CdPbTe2(11-20) surface (R-3m), 4.4 Å film
functional: DFT (PBEsol)
calculated smallest direct gap: 1.358 eV

BeO(001) surface (P42/mnm), 6.7 Å film
functional: PBE+D3
calculated smallest direct gap: 5.281 eV
measured: bulk BeO (wurtzite, P63mc): band gap = 10.6 eV

Zn5S4Se (R3m), (11-20) surface, 7.8 Å film
functional: PW91
calculated smallest direct gap: 2.564 eV

As3NSi3(0001) surface (P63/m), 5.7 Å film
functional: DFT (r2SCAN)
calculated smallest direct gap: 1.271 eV

rock-salt HRb (Fm-3m)
functional: HSE06@PBE
calculated smallest direct gap: 3.825 eV
measured: optical gap = 4.91 eV (at an unstated temperature, by optical transmission)

ordered Sn0.5Si0.5O2(010) surface (Cmmm), 12.9 Å film
functional: DFT (PBEsol)
calculated smallest direct gap: 1.566 eV

CeO2(100) surface (I41/amd), 8.5 Å film
functional: hybrid DFT (HSE06)
calculated smallest direct gap: 3.497 eV
measured: bulk CeO2 (cubic fluorite, Fm-3m): smallest direct gap = 3.27 eV (powder, UV-vis absorption)

GaAl2P3 (P3m1), (11-20) surface, 3.8 Å film
functional: HSE06@PBE
calculated smallest direct gap: 3.061 eV

rock-salt MgSe(001) surface, 16.3 Å film
functional: HSE06@PBE
calculated smallest direct gap: 3.013 eV
measured: bulk MgSe (zinc blende, F-43m): band gap = 4.05 eV (300 K)

BrCo2P(11-20) surface (P-6m2), 4.9 Å film
functional: DFT (PBE)
remark: doubtful: the gap is so narrow that the bands may be crossed or inverted
calculated smallest direct gap: 0.073 eV

GeLi4S6Si (Cm)
functional: DFT (PBEsol)
calculated smallest direct gap: 2.393 eV

monoclinic NiP2
functional: DFT (PBEsol)
remark: doubtful: the k-points may have missed a band edge, or a crossing of bands
calculated smallest direct gap: 0.268 eV
measured: band gap = 0.5 eV (monoclinic, polycrystal, thermal gap, extrapolated to 0 K, resistivity versus temperature)

orthorhombic BaBr2(001) surface (Pnma), 14.8 Å film
functional: PBE0@PBE
calculated smallest direct gap: 6.316 eV

CSi5(100) surface (I-4m2), 5.4 Å film, hydrogen-capped
functional: DFT (PBEsol)
calculated smallest direct gap: 0.194 eV

HfSiO4 (I41/amd), (110) surface, 7.0 Å film
functional: DFT (r2SCAN)
calculated smallest direct gap: 4.737 eV

HgO4S (Pmn21), two-dimensional (2D) nanosheet, 1 layer
functional: revPBE+D3(BJ)
calculated smallest direct gap: 2.345 eV